DFT-HSE06 predicts that triclinic CrBr2 [#2] has a calculated band gap of 2.91 eV. GW (G0W0 from PBE) predicts that 2H-SnS2 [P-3m1] has a calculated band gap of 1.94 eV. Experiment gives SnS2 (P-3m1) a band gap of 2.25 eV (2H polytype, hexagonal layered, single crystal, 300 K, FTIR optical absorption).